Computed values

When LuGa3 (Pm-3m) is calculated with PBE, the ΔEf is -0.48 eV/atom. As measured, LuGa3 (Pm-3m) has a formation enthalpy of -209 kJ/mol (high-temperature direct synthesis calorimetry).

We ran PBE on Cd3Be3SSe5 (P3m1) and found that its ΔEf is -0.61 eV/atom.

When MgSn5As4 (P-42m) is calculated with PET-OMAD-S (machine-learned potential), the ΔEf is 0.12 eV/atom.

When LuNbSi2 (Pmc21) is calculated with r2SCAN+SOC (remark: doubtful: it includes the strain energy of another functional's geometry), the ΔEf is -0.71 eV/atom.

We ran PBEsol on TaWAl6 (P4/mmm) and found that its ΔEf is -0.21 eV/atom.

When Nb2VRe (P2/m) is calculated with PBE (remark: doubtful: it includes the strain energy of another functional's geometry), the ΔEf is -0.11 eV/atom.

We ran rev-vdW-DF2 on W2SSe3 (P3m1) and found that its ΔEf is -0.65 eV/atom.

We ran PET-OMat-S+D3(BJ) (machine-learned potential) on CsInTe3 (P21/c) and found that its ΔEf is -0.54 eV/atom.

When Pb2SSe (R-3m) is calculated with PBEsol, the ΔEf is -0.54 eV/atom.

We ran r2SCAN on Ti2HgC2 (P4mm) and found that its ΔEf is -0.09 eV/atom.

We ran PBE on Sn2Pd3Ge (R-3m) and found that its ΔEf is -0.32 eV/atom.

When VAl2O4F (P32) is calculated with PBE+U, the ΔEf is -2.94 eV/atom.

We ran PBE on diniobium pentoxide (Pbam) and found that its ΔEf is -2.66 eV/atom. Experiment gives Nb2O5 (phase not stated) a formation enthalpy of -463.2 kcal/mol (298 K).

When ordered SnTe1.5Se0.5 (R-3m) is calculated with r2SCAN+rVV10 (remark: doubtful: it includes the strain energy of another functional's geometry), the ΔEf is -0.19 eV/atom.

We ran PET-OMat-S (machine-learned potential) on LiCd (Pm-3m) and found that its ΔEf is -0.27 eV/atom.

We ran MACE-MPA-0 (machine-learned potential) on α-hexaboron monoxide and found that its ΔEf is -0.78 eV/atom.

When Cu2HgSiTe4 (Aem2) is calculated with PET-OMat-S+D3(BJ) (machine-learned potential), the ΔEf is -0.02 eV/atom.

We ran r2SCAN on ordered Si0.75Ge0.25O2 (C2) (remark: doubtful: it includes the strain energy of another functional's geometry) and found that its ΔEf is -2.62 eV/atom.

We ran PBEsol on Pb7SnS4Se4 (Cmmm) and found that its ΔEf is -0.52 eV/atom.

We ran PBE on La3Co2Ni11Si2 (Cmmm) and found that its ΔEf is -0.37 eV/atom.

We ran PBEsol on CdSnCuO3 (Pmm2) and found that its ΔEf is -0.84 eV/atom.

When KPb2PCl2 (P-6m2) is calculated with PET-MAD-S 1.6 (machine-learned potential), the ΔEf is -1.09 eV/atom.

When Ge2BiSbS5 (Cm) is calculated with PBEsol, the ΔEf is -0.29 eV/atom.

We ran SevenNet-0 (machine-learned potential) on HfZr2TiSi4 (Pm) and found that its ΔEf is -0.87 eV/atom.

We ran LDA on lanthanum orthotantalate (P-4m2) and found that its ΔEf is -3.34 eV/atom.

When BaSrCdAs2 (P3m1) is calculated with PBEsol, the ΔEf is -0.81 eV/atom.

We ran PET-OMat-S (machine-learned potential) on FeCo3Pt2 (P3m1) and found that its ΔEf is 0.02 eV/atom.

When Ti2PdZn (P4/mmm) is calculated with PBEsol, the ΔEf is -0.35 eV/atom.

When Ga5PAsSb3 (R3m) is calculated with PBE (remark: doubtful: it includes the strain energy of another functional's geometry), the ΔEf is -0.19 eV/atom.

We ran MACE-MPA-0 (machine-learned potential) on Hf3Ta2 (P3m1) and found that its ΔEf is 0.17 eV/atom.

We ran SevenNet-l3i5 (machine-learned potential) on α-quartz germanium(IV) oxide and found that its ΔEf is -1.61 eV/atom. Experimentally, GeO2 (P3121) has a formation enthalpy of -132.3 kcal/mol (hexagonal, α-quartz type, 298 K).

When Sn2NbTiO6 (I4mm) is calculated with MS2 (remark: doubtful: it includes the strain energy of another functional's geometry), the ΔEf is -2.17 eV/atom.